DFT results

At the r²SCAN level, rhombohedral Ta₃MoO₆ (#146) shows a volume of 11 Å³ per atom.
In the lab, Na2O (Fm-3m) shows a volume of 14.25 Å³/atom (diffraction). At the GGA-PBEsol level, Na2O (Pn-3m) shows a volume of 21 Å³ per atom.
According to GGA-PBEsol, monoclinic CoNiGeSi (#6) (-1% uniaxial strain parallel to [001]) has a volume of 12 Å³ per atom.
At the GFN1-xTB (tight binding) level, monoclinic In₂PAs (#8) (-2% uniaxial strain parallel to [100]) shows a volume of 27 Å³ per atom.
In experiments on unstrained AlF3 (R-3c), the volume is 10.92 Å³/atom (diffraction). According to PET-MAD-S 1.6 (machine-learned potential), AlF3 (Pm-3m) (-1% biaxial strain in the (001) plane) has a volume of 11 Å³ per atom.
At the MACE-MPA-0 (machine-learned potential) level, rhombohedral Ga₂Al₃P₃As₂ (#160) (+2.25% uniaxial strain parallel to [0001]) shows a volume of 22 Å³ per atom.
According to GGA-PBEsol, tetragonal Fe₃Co₂Ni (#123) has a volume of 11 Å³ per atom.
According to GGA-PBEsol, hexagonal K₃Rb₃Bi₂ (#187) has a volume of 47 Å³ per atom.
According to GGA-PBEsol, monoclinic Ge₅STe₄ (#8) has a volume of 25 Å³ per atom.
Experimentally, Ta2O5 (Pmmm) has a volume of 12.73 Å³/atom (diffraction). According to MACE-MPA-0+D3(BJ) (machine-learned potential), Ta2O5 (Cmmm) has a volume of 14 Å³ per atom.
At the DFT-LDA level, Mg3ZnSe4 (P3m1) shows a volume of 24 Å³ per atom.
According to GGA-PBEsol, cubic PbSrHfNbO₆ (#216) (-1.5% (001) biaxial strain) has a volume of 13 Å³ per atom.
At the PET-MAD-S 1.6 (machine-learned potential) level, hexagonal Pd₈Pb₃Si (#187) (at p = 12 GPa) shows a volume of 16 Å³ per atom.
At the PET-OMAD-S (machine-learned potential) level, CaAgZn (C2/m) (+0.75% biaxial strain in the (001) plane) shows a volume of 21 Å³ per atom.
According to SevenNet-0 (machine-learned potential), monoclinic PtNi₃SiGe₃ (#6) has a volume of 14 Å³ per atom.
According to vdW-DF2, TiMoN2 (P-3m1) (+3% uniaxial strain along [1-100]) has a volume of 11 Å³ per atom.